DFT results

According to PET-OMAD-S (machine-learned potential), stannite Cu2CdSnSe4 (space group I-42m) ((001) plane strained biaxially by -2.4%) (remark: without LO-TO splitting) has an ω_max(Γ) of 227 cm⁻¹. At the PBEsol level, WO3 (space group P4/nmm) ([001] axis strained uniaxially by +1.5%) shows a cell volume per atom of 14.1 Å³/atom. Experiment gives unstrained WO3 (P4/nmm) a volume of 13.83 Å³/atom (diffraction). According to PW91, rock salt CsBr (remark: doubtful) has a hole effective mass (harmonic mean over directions) of 1.454 m_0. According to PET-OMat-S (machine-learned potential), CuSn4 (space group I4/mmm) (remark: without LO-TO splitting) has an ω_max(Γ) of 117 cm⁻¹. According to PBE, TaWC2 (space group R-3m) ([0001] axis strained uniaxially by +1.2%) has a lattice parameter a of 3.124 Å, a c of 15.49 Å, a density ρ of 14.79 g/cm^3, a ⟨dNN⟩ of 2.213 Å, a distance from tantalum to the closest atom in its first coordination shell of 2.229 Å and a first-shell Ta bond distance (max.) of 2.229 Å. At the PBE level, AgCuAu2Sn2 (space group Cmcm) ((001) plane strained biaxially by +1.2%) shows a mean density of states in a window of roughly ±0.4 eV centred on EF of 0.352 states/eV per atom and a mean biaxial stress (tension positive) of 1.169 GPa. At the rev-vdW-DF2 level, W3MoSe8 (space group Imm2) shows a theoretical band-gap energy of 0.81 eV. At the PBE level, SnGe2N4 (space group R3m) ([1-100], [11-20] shear strain component = +3.6%) shows a theoretical Eg^dir of 0.943 eV. At the AM05 level, wurtzite GaP (space group P63mc) shows a hole effective mass (harmonic mean over directions) of 0.241 m_0. Measurements on GaP (F-43m) find a hole mass of 0.5 m_e (mean value). According to MACE-MPA-0 (machine-learned potential), Ti3CoPd2Ge3 (space group Amm2) has a VRH shear modulus G of 64.98 GPa and a VRH Young's modulus of 170.7 GPa. At the r2SCAN level, NbP (space group P-6m2) shows a cell volume per atom of 16.0 Å³/atom. At the PBE level, CdHgZn2S4 (space group Cm) ((010) plane strained biaxially by -2.4%) shows a cell volume per atom of 22.7 Å³/atom. At the PBE level, ZrTa2Si2Ge (space group Cmmm) (at p = 15 GPa) shows a mean density of states in a window of roughly ±0.2 eV centred on EF of 0.448 states/eV per atom. According to PBEsol, La5Si3 (space group P63/mcm) has a cell volume per atom of 28.5 Å³/atom. As measured, La5Si3 (I4/mcm) has a volume of 28.05 Å³/atom (diffraction). According to PBE, SnGe7 (space group I-42m) has a formation energy per atom of 0.02 eV/atom. At the LDA level, ScInGa2O6 (space group P-3m1) (remark: doubtful: it includes the strain energy of another functional's geometry) shows a formation energy per atom of -2.53 eV/atom.